Calculated properties

PdPt9Al2 [P4/mmm] was studied in r2SCAN, where its absorptive part of the interband relative permittivity at 3 eV equals 12 and its absorptive part of the interband relative permittivity at 5 eV equals 5.4.
Within r2SCAN, intermetallic Sr2Au [No. 58] is found to have an absorption cross section per unit volume of a small sphere in water from 400 to 700 nm of 66 μm²/μm³ and an absorption cross section per unit volume of a small sphere in water from 700 to 1350 nm of 6.6 μm²/μm³.
Within HSE06, LaPuO2I2 [P4mm] is found to have a computed lowest direct bandgap of 2.96 eV.
Within r²SCAN+rVV10, Cl8H2IrTl [No. 2] is found to have a VBM-referenced center of mass of the occupied H 1s partial DOS of -6.37 eV, a per-atom electron population of the occupied Cl(3p) states of 5.3 and a VBM-referenced center of mass of the occupied Cl 3p partial DOS of -3.19 eV.
Ta2FeRh [P4/mmm] was studied in r2SCAN, where its resistivity × MFP, worst axis equals 25.4 ×10⁻¹⁶ Ω m² and its spin polarization of the current equals 4 %.
intermetallic Ti4ZnGa5 [No. 83] was studied in r2SCAN, where its absorption cross section per unit volume of a small sphere in water from 400 to 700 nm equals 13 μm²/μm³ and its absorption cross section per unit volume of a small sphere in water from 700 to 1350 nm equals 5.3 μm²/μm³.
Within r2SCAN, thallium iron vanadium selenide (TlFeVSe3) [No. 11] is found to have a modulus of the Fe atomic spin moment with SO coupling of 3.17 μB and a modulus of the V atomic spin moment with SO coupling of 1.93 μB.
Within r2SCAN, rubidium sodium titanium oxide (RbNaTiO3) [No. 15] is found to have a C11 of 144 GPa, a C12 of 31.6 GPa, a C13 of 20.7 GPa, a C22 of 95.2 GPa, a C23 of 40.3 GPa and a C33 of 223 GPa.
Y4Ir [I4/m] was studied in r2SCAN, where its N_4d(EF) of Y in states/(eV·Y atom) equals 0.80 and its N_5d(EF) of Ir in states/(eV·Ir atom) equals 0.37.
LaPd5Ga7 [Imm2] was studied in r2SCAN, where its absorption cross section per unit volume of a small sphere in water from 400 to 700 nm equals 18 μm²/μm³ and its absorption cross section per unit volume of a small sphere in water from 700 to 1350 nm equals 4.5 μm²/μm³.
Within HSE06, AuSb4 [P21/c] is found to have a computed Eg of 0.0 eV.
cadmium titanium oxide (Cd6TiO8) [No. 225] was studied in r2SCAN, where its splitting of the top two valence bands equals 0.00 eV.
Cu3SbSe4 [No. 215] was studied in r2SCAN, where its shear modulus G equals 21.4 GPa, its Young's modulus of elasticity equals 57.9 GPa, its Poisson coefficient equals 0.35, its ρ equals 5.76 g cm⁻³, its modulus of hydrostatic compression equals 65.6 GPa and its universal anisotropy index A^U equals 0.56. Experiment gives Cu3SbSe4 (I-42m) a shear modulus of 19 GPa (298 K), a Young's modulus of 53 GPa (298 K) and a Poisson's ratio of 0.3 (polycrystal, 96.6% dense, 295 K, from measured sound velocities). Experiment gives Cu3SbSe4 (sphalerite) a density of 6 g/cm³ (experimental).
Within r²SCAN+rVV10, calcium iridium telluride (Ca6IrTe2) [No. 189] is found to have a plasma frequency ωp of 1.50 eV, a r.m.s. Fermi speed of 3.18 ×10⁵ m/s, a product of resistivity and mean free path of 76.6 ×10⁻¹⁶ Ω m², a min. plasma freq. of 0.98 eV, a maximum plasma frequency of 2.19 eV and a ρλ product along the best axis of 42.4 ×10⁻¹⁶ Ω m².
Na3Li3HgCl8 [R-3m] was studied in r2SCAN, where its cell volume per atom equals 21 Å³/atom.
strontium gold gallium silicide (Sr2Au3Ga4Si2) [No. 65] was studied in r2SCAN, where its N(EF) with SOC equals 0.33 per eV per atom.